Q: What does DFT (PBEsol) give for Ba4SnGe3O12 [#1] (-1% isotropic strain within the (001) plane)?
A: The theoretical smallest direct gap is 2.895 eV.

Task: estimate the MACE-MPA-0 (machine-learned potential) result for BaRuN3 [#63].
Answer: energy of formation -0.27 eV/atom

Q: What does DFT (PBEsol) give for Zn5HgS6 [#1]?
A: The onset of strong absorption (10 per μm) is 2.547 eV, the reflectance at 589 nm is 30.18 %, the refractive index at 589 nm is 3.428, the extinction coefficient at 589 nm is 0.173, the refractive index at 193 nm is 1.973 and the extinction coefficient at 193 nm is 2.273.

Task: estimate the rMS-RPBEl result for HfZr2Mg3 [#139].
Answer: density of states within about 0.4 eV of the Fermi level 0.704 states/eV per atom

Task: estimate the SevenNet-l3i5 (machine-learned potential) result for PtAg3Ga4 [R3].
Answer: elastic constant C11 97.03 GPa, elastic constant C12 97.68 GPa, elastic constant C13 85.23 GPa, elastic constant C33 122.8 GPa and elastic constant C44 -0.52 GPa

Q: What does DFT (PBEsol) give for Pb6S2SeTe3 [Pmmm]?
A: The lowest optical phonon at the zone centre (negative if imaginary) is -65.81 cm⁻¹.

Q: What does HSE06 hybrid DFT give for Li5Co2S4Br [#44]?
A: The theoretical smallest direct gap is 3.151 eV and the largest spin moment on one atom is 2.299 μB.

Task: estimate the PBEsol+DMFT result for TaNbV2S6 [R3].
Answer: largest lasting moment of a d shell in the paramagnet 1.539 μB and largest instantaneous moment of a d shell 2.264 μB

Q: What does MACE-MPA-0 (machine-learned potential) give for HfTi2P4 [#71] (remark: without LO-TO splitting)?
A: The top optical phonon is 329 cm-1.

Task: estimate the PET-OMat-S (machine-learned potential) result for PbTa5Ge6 [Cmmm] (remark: without LO-TO splitting).
Answer: top optical phonon 271 cm-1

Task: estimate the SOGGA result for ZrNi4Sb [#216].
Answer: net moment 0.16 μB/atom

Task: estimate the DFT-LDA result for Hf2PdSi2 [#127].
Answer: density of states within about 0.2 eV of the Fermi level 0.351 states/eV per atom

Task: estimate the MACE-MPA-0 (machine-learned potential) result for Co2Ni2GaSb [P-6m2].
Answer: volume 12.8 Å³/atom

Q: What does DFT-LDA give for Al6Si5 [#167]?
A: The theoretical smallest direct gap is 0.880 eV.

Q: What does r2SCAN meta-GGA give for Cr2Ni2AgAu3 [Fmmm]?
A: The volume is 15.0 Å³/atom.

Task: estimate the PET-OMat-S+D3(BJ) (machine-learned potential) result for C6HBr2N3O6 [#5] (pressurized to 1.5 GPa).
Answer: volume 12.6 Å³/atom
In experiments on C6HBr2N3O6 (C2) at ambient pressure, the volume is 14.61 Å³/atom (296 K, diffraction).